First-principles data

Crystal & Symmetry & Case & experiment & Functional & Remark & Result \\
\hline
NaBaZrTaO6 & No. 216 & - & - & r²SCAN & doubtful & hole conductivity effective mass (directional harmonic mean) 1.453 m_0 \\
GaIn2BAs4 & No. 8 & at 4 GPa & - & GGA-PBEsol & - & DOS within ~0.2 eV of EF 0.068 states/eV per atom \\
AgMg & No. 221 & - & - & DFT-LDA & - & DOS within ~0.2 eV of EF 0.272 states/eV per atom; ⟨vF⟩ 12.84 10⁵ m/s \\
BaCaHf2O6 & Pm & - & - & DFT-LDA & - & average electron effective mass 0.52 m_0 \\
half-Heusler NiTiSb & - & fixed NiMnSb cell & - & PW91 & - & magnetic moment 0.0 μB/atom \\
sperrylite (PtAs2) & - & - & volume = 17.71 Å³/atom (diffraction) & DFT-LDA & - & volume 18 Å^3/atom \\
Mo2S3Se & No. 156 & - & - & r²SCAN & doubtful: it includes the strain energy of another functional's geometry & formation energy from the elements -0.9 eV per atom \\
NaLiS2 & No. 194 & - & - & RPBE & doubtful: the differences between the cells may be largely numerical noise or rounding & average electron effective mass 0.44 m_0 \\
HfTi5Si6 & Pmmm & at 20 GPa & - & WC & - & calculated bandgap energy 0.0 eV \\
CuInSn2P4 & No. 82 & - & - & GGA-PBEsol & - & incompressibility 74 GPa \\
WMoS2Se2 & No. 187 & (0001) in-plane biaxial strain of +3% & - & PBE+D3(BJ) & - & out-of-plane strain normal to (0001) -1.021 % \\
Rb3Lu2P3 & No. 166 & - & - & GGA-PBEsol & - & DOS within ~0.2 eV of EF 0.439 states/eV per atom \\
Ge5SiN8 & R-3m & -3.6% uniaxial strain along [1-100], other dimensions held & - & rSCAN & - & average electron effective mass 0.35 m_0 \\
In2B2P3As & No. 25 & (100) in-plane biaxial strain of +1.5% & - & GGA-PBEsol & - & DOS within ~0.2 eV of EF 0.172 states/eV per atom; strain energy per atom 4.205 meV atom⁻¹; mean in-plane stress σ∥ (positive = tensile) 2.058 GPa \\
Pb2FeTaO6 & P4/mmm & on the lattice of Ba2FeTaO6 & - & GGA-PBE & - & average nearest-neighbor distance ⟨dNN⟩ 2.158 Å; average nearest-neighbor distance at the 12-coordinate Pb site 2.912 Å \\
NaBiSe2 & No. 166 & - & - & r²SCAN & - & volume 27 Å^3/atom \\
TaNb2Ru9 & No. 164 & -2.4% biaxial strain parallel to (10-10), zero out-of-plane strain & - & GGA-PBEsol & - & DOS within ~0.4 eV of EF 1.029 states/eV per atom; strain energy per atom 40.61 meV atom⁻¹; mean in-plane stress σ∥ (positive = tensile) -19.75 GPa \\
W3Ag & No. 10 & (001) in-plane biaxial strain of -0.5% & - & EAM (force field) & - & volume 17 Å^3/atom \\
InGaSeTe & No. 156 & +3.6% shear deformation between [11-20] and [1-100] & - & PBE+D3(BJ) & doubtful: the gap is so narrow that the bands may be inverted & average electron effective mass 0.07 m_0 \\
Mn2ZrTiO6 & No. 146 & - & - & LAK & - & calculated bandgap energy 1.8 eV \\
PtNiSi2 & No. 26 & - & - & PET-OMAD-S (machine-learned potential) & - & volume 13 Å^3/atom \\
RuCoNiAl & No. 216 & - & - & PET-OMat-S (machine-learned potential) & without LO-TO splitting & top zone-centre optical mode 330 1/cm \\
TiO2-II & No. 60 & (100) in-plane biaxial strain of +2% & unstrained TiO2 (P42/mnm): volume = 10.38 Å³/atom (diffraction) & GFN1-xTB (tight binding) & - & volume 9 Å^3/atom \\
Na6PBi & P-6m2 & - & - & RPBE & - & volume 29 Å^3/atom \\
PbSi2 & No. 156 & - & - & r²SCAN & - & mass density 5.584 g/cm3; average nearest-neighbor distance ⟨dNN⟩ 2.476 Å; unit-cell parameter a 4.164 Å; cell length c 20.86 Å; average nearest-neighbor distance at the 4-coordinate Pb site 2.667 Å \\
Al3PAs2 & No. 156 & (0001) in-plane biaxial strain of +0.5% & - & GFN1-xTB (tight binding) & - & volume 22 Å^3/atom \\
MoVS3Te & - & two-dimensional crystal, -2.4% in-plane biaxial strain & - & GGA-PBEsol & - & DOS within ~0.2 eV of EF 0.736 states/eV per atom; maximum atom-resolved spin moment 0.000 μ_B; strain energy per atom 10.90 meV atom⁻¹; mean normal membrane stress (tension positive) -2.343 N/m \\
cubic PbVO3 & - & - & PbVO3 (P4mm): volume = 13.45 Å³/atom (90 K, diffraction) & PET-OMat-S (machine-learned potential) & - & volume 12 Å^3/atom \\
In5PAs4 & No. 82 & +2% biaxial strain parallel to (001), zero out-of-plane strain & - & SevenNet-0 (machine-learned potential) & - & softest optical mode frequency at q = 0 (negative if unstable) 57.70 1/cm \\
BaSrTi2O6 & No. 38 & - & - & SevenNet-l3i5+D3(BJ) (machine-learned potential) & - & softest optical mode frequency at q = 0 (negative if unstable) -46.94 1/cm \\
TiPtSe4 & P2/m & - & - & DFT-LDA & doubtful & DOS within ~0.2 eV of EF 0.297 states/eV per atom \\
BaSrZrSnO6 & No. 84 & - & - & GGA-PBEsol & - & formation energy from the elements -2.9 eV per atom \\